Computed values

Within PBE+U, Mg2VP2O9 (space group I4cm) is found to have a magnetic moment of 0.1 μB per atom.
Within PBEsol, Ni₃SeO₆ (space group R3, no. 146) (on the lattice of Ni3TeO6) is found to have a magnetic moment of 0.2 μB per atom.
Within PBEsol, FeCoNi (space group I4mm, no. 107) is found to have a magnetic moment of 1.6 μB per atom. Measurements on Fe0.3333Co0.3333Ni0.3333 (alloy, Fm-3m) find a saturation moment per atom of 1.7 μB (5 K, SQUID magnetometry).
CdCuO₂ (space group R3m, no. 160) was studied in optB86b-vdW, where its magnetic moment equals 0.0 μB per atom.
Co (space group Fm3̄m, no. 225) was studied in PBEsol, where its magnetic moment equals 1.6 μB per atom. Experimentally, it has a saturation moment per atom of 1.753 μB (fcc, 0 K).
Within r2SCAN, MgCu₃O₄ (space group Amm2, no. 38) is found to have a magnetic moment of 0.4 μB per atom.
FeBi (space group Cmcm, no. 63) was studied in PBE (remark: not the ground state), where its magnetic moment equals 0.0 μB per atom.
FeCo3 (space group P-6m2) was studied in r2SCAN, where its magnetic moment equals 2.0 μB per atom.
K₂AgFeH₆ (space group P4/mmm, no. 123) was studied in PBE, where its magnetic moment equals 0.2 μB per atom.
Within WC, RuCo₃Ag₂ (space group Pmmm, no. 47) (on the lattice of RuCo3Ni2) is found to have a magnetic moment of 0.8 μB per atom.
Within PBE, Mo3Fe3Sn2 (space group Amm2) (+1.2% uniaxial strain along [001]) is found to have a magnetic moment of 0.9 μB per atom.
Within PBE, half-Heusler MnAuSb (remark: not the ground state) is found to have a magnetic moment of 1.5 μB per atom.
Within optB86b-vdW, CaNi4O8 (space group R-3m) is found to have a magnetic moment of 0.1 μB per atom.
CoAu2Cu (space group C2/m) (+1% biaxial strain in the (100) plane) was studied in LDA, where its magnetic moment equals 0.4 μB per atom.
Within LDA, CeB₆ (space group Pm3̄m, no. 221) is found to have a magnetic moment of 0.2 μB per atom.
ilmenite-type MnNiO₃ (-0.8% biaxial strain in the (0001) plane) was studied in PBE+rVV10L+U, where its magnetic moment equals 0.2 μB per atom. When unstrained MnNiO3 (R-3) is measured, the saturation moment per atom is 0.088 μB (298 K, room temperature, not ground state).
Within PBEsol, Ba₂FeNbO₆ (space group P4/mmm, no. 123) (-1% biaxial strain in the (110) plane) (remark: not the ground state) is found to have a magnetic moment of 0.4 μB per atom.
CoPtAl₂ (space group P4/mmm, no. 123) (+2% biaxial strain in the (001) plane, other dimensions held) was studied in PBE, where its magnetic moment equals 0.2 μB per atom.
MnLi (space group Pm3̄m, no. 221) was studied in PBE, where its magnetic moment equals 0.0 μB per atom.
Within PBEsol, Ni (space group P63/mmc) is found to have a magnetic moment of 0.6 μB per atom. In the lab, Ni (Fm-3m) shows a saturation moment per atom of 0.6 μB (bulk).
Fe₂Co₃Pt₃ (space group P4̄m2, no. 115) (-2.4% uniaxial strain along [001]) was studied in PBE, where its magnetic moment equals 1.5 μB per atom.
NaMn₂InS₄ (space group I4̄2m, no. 121) was studied in optB88-vdW, where its magnetic moment equals 0.0 μB per atom.
Within PBE, CdCrSe₂ (space group R3m, no. 160) is found to have a magnetic moment of 1.0 μB per atom.
Within PBE, VNb₂TaO₈ (space group P2/m, no. 10) (-2% uniaxial strain along [100]) (remark: doubtful) is found to have a magnetic moment of 0.0 μB per atom.
Within PBE, Pb4MnS2Te3 (space group C2/m) (+2% biaxial strain in the (001) plane) is found to have a magnetic moment of 0.5 μB per atom.
Within RPBE, L12 MnZn₃ (spins alternating (110) planes) is found to have a magnetic moment of 0.0 μB per atom.
Within optB88-vdW, WReS2Se2 (space group P-6m2) (at 4 GPa) is found to have a magnetic moment of 0.1 μB per atom.
Within LDA, CdCl2-type NiCl₂ is found to have a magnetic moment of 0.7 μB per atom.
Within PBE+U, Eu2CoB10 (space group Pbam) is found to have a magnetic moment of 1.0 μB per atom.
LaFeO3 (space group Pm-3m) (at 20 GPa) was studied in PBEsol, where its magnetic moment equals 0.5 μB per atom. In experiments on LaFeO3 (orthorhombic perovskite, Pnma) at ambient pressure, the saturation moment per atom is 0.0088 μB (single crystal, in a saturating field, weak ferromagnetic moment of canted antiferromagnet, bulk).
Within PBEsol, VAlO₃ (space group R32, no. 155) (+2% uniaxial strain along [11-20]) is found to have a magnetic moment of 0.4 μB per atom.
VO₂ (space group I4/m, no. 87) (at 5 GPa) was studied in LDA, where its magnetic moment equals 0.3 μB per atom.